According to r2SCAN+D4, P4O6S4 (I-4c2) has a volume of 19.2 Å³/atom. Experiment gives it a volume of 19.88 Å³/atom (diffraction). At the r2SCAN+rVV10 level, BiC6F3 (P3m1) shows a volume of 12.2 Å³/atom. According to r²SCAN, NaMgN (P4/nmm) has a volume of 13.5 Å³/atom. According to r2SCAN+rVV10, CaIBr (Pnma) has a volume of 35.9 Å³/atom.